Computed values

GGA-PBE run on V6Ni6C [Fd-3m] finished: net spin moment = 0.00 μB/atom
GGA-PBEsol run on ordered Sc0.5In0.5N [R-3m] (remark: without LO-TO splitting) finished: highest optical phonon frequency at Γ = 580 cm⁻¹
GGA-PBE run on W2MoO9 [Cmmm], -2.25% [010] uniaxial strain finished: theoretical minimum direct band gap = 0.987 eV
r²SCAN run on Hf6TaNbC8 [C2/m], -4.5% (001) biaxial strain finished: lattice parameter a = 20.35 Å, cell parameter along the b axis = 3.099 Å, unit-cell parameter c = 5.753 Å, ρ_calc = 13.23 g/cc, ⟨dNN⟩ = 2.220 Å, min. Hf–1NN distance = 2.231 Å
PET-MAD-S 1.6 (machine-learned potential) run on KBiO2 [R-3m], under an applied pressure of 5 GPa finished: average volume per atom = 16.4 Å^3/atom; vs experiment: KBiO2 (C2/c) at ambient pressure: volume = 18.92 Å³/atom (diffraction)
PET-OMat-S (machine-learned potential) run on TiRuO3 [R3c] (remark: doubtful: it relaxed to a cell whose proportions differ from the given one's by over 8%) finished: average volume per atom = 10.4 Å^3/atom
GGA-PBE run on C5Si3 [P3m1], under an applied pressure of 2 GPa finished: DOS within ~0.2 eV of EF = 0.197 states/eV per atom
GGA-PBE run on ScTaO4 [Cmc21], -1.2% uniaxial strain along [100] finished: average volume per atom = 13.0 Å^3/atom
r2SCAN+D3(BJ) run on chalcopyrite ZnGeP2, +1.5% [001] uniaxial strain finished: theoretical energy gap = 1.41 eV; vs experiment: unstrained ZnGeP2 (I-42d): band gap = 2.05 eV (experimental pseudodirect gap quoted from Landolt-Börnstein)
PET-OMat-S (machine-learned potential) run on WNbSi2 [Immm] finished: bulk elastic modulus = 184 GPa
MACE-MPA-0 (machine-learned potential) run on ordered Cd0.5Zn0.5O [P3m1] finished: average volume per atom = 14.6 Å^3/atom
mBJ run on Mg2SnGeO6 [R3] finished: hole effective mass (harmonic mean over directions) = 2.277 m₀
rev-vdW-DF2 run on GeSb4Te4 [P-3m1] finished: lattice parameter a = 4.316 Å, unit-cell parameter c = 17.34 Å, ρ_calc = 6.355 g/cc, ⟨dNN⟩ = 3.001 Å; vs experiment: GeSb4Te4 (trigonal): density = 6.507 g/cm³ (calculated from X-ray cell)
LDA run on WMo2ReSe8 [Pmm2] finished: DOS within ~0.4 eV of EF = 0.224 states/eV per atom
GGA-PBEsol run on WAs [I41md] finished: average volume per atom = 16.0 Å^3/atom
GGA-PBEsol run on Zr4CAs4 [I4/mmm], +4.5% biaxial strain in the (001) plane finished: average volume per atom = 26.6 Å^3/atom